We ran r²SCAN on LiSrZnF₆ (space group P312) and found that its lattice constant a is 5.133 Å, its cell parameter along the c axis is 5.235 Å, its density is 3.808 g/cm3, its mean NN distance is 1.999 Å and its minimum interatomic distance is 1.937 Å.
We ran r²SCAN+SOC on Pt substituting for Cu in La2CoCuC (space group P4/mmm) (1 in 6) and found that its near-Fermi-level density of states (DOS, window half-width ≈ 0.4 eV) is 0.541 states/eV per atom.
We ran optPBE-vdW on As_N (next to 3 Hf and 3 Sc) in Sc₃Hf₂N₄ (space group C2/m) (1 out of 12) and found that its near-Fermi-level density of states (DOS, window half-width ≈ 0.4 eV) is 0.346 states/eV per atom.
When Cd_V in A15 V₃Au (1 out of 24) is calculated with GGA-PBEsol, the ΔE_sub is 0.92 eV.
We ran r²SCAN+D3(BJ) on Sn substituting for As in H2InAsO5 (space group P-1) (1 in 4) and found that its calculated E_LUMO − E_HOMO is 1.357 eV.
We ran vdW-DF3-opt1 on the (001) surface of Na₄SnSe₄ (space group P4̄2₁c) (film 10.9 angstroms in thickness) and found that its ionisation energy is 5.81 eV.
When Sc₂TeS (space group P6₃/mmc) is calculated with r²SCAN, the lattice constant a is 3.852 Å, the cell parameter along the c axis is 13.10 Å, the density is 4.925 g/cm3, the mean NN distance is 2.681 Å and the minimum interatomic distance is 2.588 Å.
We ran MACE-MPA-0 (machine-learned potential) on Y4Al2O (space group I4/mmm) and found that its cell volume per atom is 24.2 Å³/atom.
We ran r²SCAN on the (100) surface of Y₂Au₂Pb (space group P4₂/mnm) (film 7.9 angstroms in thickness) and found that its mean NN distance is 2.959 Å, its film thickness t from the outermost nuclear positions is 6.237 Å and its minimum interatomic distance is 2.887 Å.
We ran r²SCAN on Pd_Pt (site 1 of 2) in D024 TiPt₃ (space group P6₃/mmc) (1 out of 24) and found that its lattice constant a is 5.549 Å, its cell parameter along the c axis is 9.036 Å, its ⟨dNN⟩ (dopant site, 12-fold coordination) is 2.770 Å and its ΔV_atom/V_atom is -0.105 %.
We ran r²SCAN on orthorhombic indium monosulfide (space group Pnnm) and found that its cell volume per atom is 24.9 Å³/atom. Experiment gives InS (Pnnm) a volume of 23.29 Å³/atom (diffraction).
When the (010) surface of V₄W₅ (space group C2/m) (film 6.5 angstroms in thickness) is calculated with r²SCAN, the mean NN distance is 2.620 Å, the film thickness t from the outermost nuclear positions is 4.307 Å and the minimum interatomic distance is 2.598 Å.